First-principles data

Task: estimate the WC result for chalcopyrite copper gallium ditelluride.
Answer: cell volume per atom 27.6 Å³/atom

In experiments on BaTiO3 (P4mm), the formation enthalpy is -1659.8 kJ/mol, or -3.4405 eV/atom (298 K).
Q: What does PBEsol give for orthorhombic barium metatitanate?
A: The formation energy from the elements is -3.23 eV/atom.

Q: What does PBE give for tetragonal cobalt nickel silicide (Co3NiSi8) in I4/mmm?
A: The near-Fermi-level density of states (DOS, window half-width ≈ 0.4 eV) is 0.277 states/eV per atom.

Q: What does PET-OMAD-S (machine-learned potential) give for hexagonal tungsten mononitride (WN) in P6_3mc ([0001], [1-100] shear strain component = +1.5%)?
A: The strain energy is 0.580 meV per atom and the τ_shear is 1.251 GPa.

Q: What does PET-OMat-S+D3(BJ) (machine-learned potential) give for monoclinic ordered SnS0.75Se1.25 in Cm (Cm site ordering, fraction of unlike pairs = 46%)?
A: The formation energy from the elements is -0.44 eV/atom.

As measured, unstrained SnO2 (P42/mnm) has a band gap of 3.5 eV (approximate).
Q: What does GW (G0W0@PBEsol) give for tetragonal tin(IV) oxide (SnO2) in I4_1/amd (in the TiO2 lattice)?
A: The calculated direct band gap is 6.396 eV.

Q: What does PBE+D3(BJ) give for rhombohedral WSTe in R3m (R3m site ordering, fraction of unlike pairs = 55%)?
A: The theoretical density is 8.832 g/cm³, the avg. NN distance r_NN is 2.515 angstrom, the lattice constant a is 6.620 angstrom and the c-axis lattice parameter is 20.42 angstrom.

Experiment gives HfO2 (phase not stated) a smallest direct gap of 5.9 eV.
Task: estimate the GW (G0W0@LDA) result for cubic hafnium(IV) oxide.
Answer: calculated direct band gap 5.713 eV

Q: What does PBE+U give for orthorhombic barium iron tantalum oxide (Ba4FeTaO8) in Cmmm?
A: The cell volume per atom is 16.1 Å³/atom.

Task: estimate the MACE-MPA-0 (machine-learned potential) result for monoclinic barium strontium indium arsenide (BaSrIn2As2) in Pm.
Answer: frequency of the lowest Γ-point optical mode (negative values denote imaginary frequencies) 53.78 1/cm

Task: estimate the PBEsol result for orthorhombic SnSi2O6 in C222.
Answer: lattice constant a 5.217 angstrom, length of lattice vector b 9.535 angstrom, c-axis lattice parameter 5.870 angstrom, theoretical density 3.081 g/cm³ and avg. NN distance r_NN 1.653 angstrom

Q: What does PBE give for Cd2WMoO8 in P2 (-1.2% uniaxial strain along [001])?
A: The calculated band-gap energy is 2.50 eV.

Task: estimate the PBEsol result for tetragonal BaNi2As2 in I4/mmm (ε_[110] = +1.2%, uniaxial).
Answer: near-Fermi-level density of states (DOS, window half-width ≈ 0.2 eV) 0.743 states/eV per atom, strain energy 0.360 meV per atom and tension-positive uniaxial stress 0.554 GPa

Q: What does PBEsol give for orthorhombic cobalt hafnium zirconium germanide (Co4HfZrGe4) in Cmmm?
A: The cell volume per atom is 14.1 Å³/atom.

When SrSnO3 (Pnma) is measured, the volume is 13.07 Å³/atom (diffraction).
Task: estimate the PET-OMat-S (machine-learned potential) result for cubic SrSnO3 in Pm-3m.
Answer: cell volume per atom 13.9 Å³/atom

Task: estimate the r²SCAN result for 2H-carborundum (B4-type starting model) (remark: doubtful: it includes the strain energy of another functional's geometry).
Answer: energy relative to the R3m phase 4.13 meV per atom

Task: estimate the PBEsol result for NaYBi6 in P4/mmm (+0.75% uniaxial strain along [001]).
Answer: cell volume per atom 29.0 Å³/atom

Task: estimate the PBE result for orthorhombic titanium molybdenum tungsten silicide (Ti2MoWSi8) in C222.
Answer: cell volume per atom 13.9 Å³/atom

Q: What does PBE+U give for monoclinic BaFePO5 in C2?
A: The lattice constant a is 12.94 angstrom, the length of lattice vector b is 7.494 angstrom, the c-axis lattice parameter is 7.618 angstrom and the lattice parameter β (conventional cell) is 90.00 °.

Task: estimate the LAK result for rhombohedral titanium tantalum carbide (Ti4TaC5) in R-3m.
Answer: near-Fermi-level density of states (DOS, window half-width ≈ 0.2 eV) 0.192 states/eV per atom

Measurements on Si (Fd-3m) find a highest zone-centre phonon of 520 cm⁻¹ (Raman scattering).
Q: What does PBE give for elemental silicon (Si) (remark: without LO-TO splitting)?
A: The ω_max(Γ) is 503 1/cm.

Task: estimate the MACE-MPA-0 (machine-learned potential) result for CdHgZnSe3 in Imm2.
Answer: frequency of the lowest Γ-point optical mode (negative values denote imaginary frequencies) 25.58 1/cm

Q: What does r²SCAN+rVV10 give for orthorhombic cobalt ruthenium silicide (CoRu3Si8) in Pmmm (remark: doubtful: it includes the strain energy of another functional's geometry)?
A: The formation energy from the elements is -0.34 eV/atom.

Q: What does r²SCAN give for rhombohedral Cd2GeSiO6 in R3 (ε_[0001] = +2.4%, uniaxial) (remark: without LO-TO splitting)?
A: The ω_max(Γ) is 734 1/cm.